First-principles data

Q: What does BEEF-vdW give for WCaO4 (I4_1/a)?
A: The B0 is 68 GPa.
Experimentally, it has a bulk modulus of 77.28 GPa (tetragonal, 295 K, adiabatic, Hill average of single-crystal elastic constants).

Task: estimate the vdW-DF2 result for α-MoSi2.
Answer: second-order elastic constant C33 402 GPa, second-order elastic constant C44 159 GPa and second-order elastic constant C66 156 GPa
Experimentally, it has a C33 of 514.5 GPa, a C44 of 204.2 GPa and a C66 of 193.6 GPa.

Task: estimate the RPA result for rutile PbO2 (with r2SCAN cell and atomic positions).
Answer: cohesive energy 3.58 eV per atom
In experiments on it, the cohesive energy is 232.3 kcal/mol (rutile).

Task: estimate the r²SCAN+D4 result for BaN6 (P2_1/m).
Answer: enthalpy of formation -0.3 eV per atom
As measured, BaN6 (P21/m) has a formation enthalpy of -22.3 kJ/mol (298.15 K).

Task: estimate the r²SCAN+rVV10 result for K2Mn(SO4)2·2H2O (P-1).
Answer: mean atomic volume 11 Å³/atom
As measured, K2Mn(SO4)2·2H2O (P-1) has a volume of 11.94 Å³/atom (diffraction).

Q: What does r²SCAN+D4 give for C15 TaCo2 (Fd-3m)?
A: The magnetic moment is 1.0 Bohr magnetons per atom.

Task: estimate the PBE0 result for CsBiGeS4 (P21/c).
Answer: length of lattice vector a 6.697 Å, b-axis length 7.067 Å, lattice constant c 19.449 Å and angle between the a and c axes 111.93 deg

Q: What does HSE06 give for 3C-SiC (F-43m)?
A: The theoretical minimum direct band gap is 5.73 eV.
Experiment gives SiC (F-43m) a smallest direct gap of 5.8 eV (3C, X5v-X1c critical point transition, assigned with band calculation, reflectivity).

Q: What does PBE0 give for BaZnOS (Cmcm)?
A: The theoretical band-gap energy is 4.1 eV.
As measured, BaZnOS (Cmcm) has a band gap of 3.9 eV (powder, diffuse reflectance).

Task: estimate the r2SCAN result for Ta2Sn2O7 (Fd-3m).
Answer: length of lattice vector a 10.629 Å
When it is measured, a = 10.475 Å (pyrochlore, powder).

Q: What does r2SCAN give for lacunar spinel V4GaSe8 (F-43m)?
A: The length of lattice vector a is 10.207 Å.
When it is measured, a = 10.135 Å (diffraction).

Task: estimate the revPBE result for ThCr2Si2-type Pd2LaAs2.
Answer: enthalpy of formation -0.9 eV per atom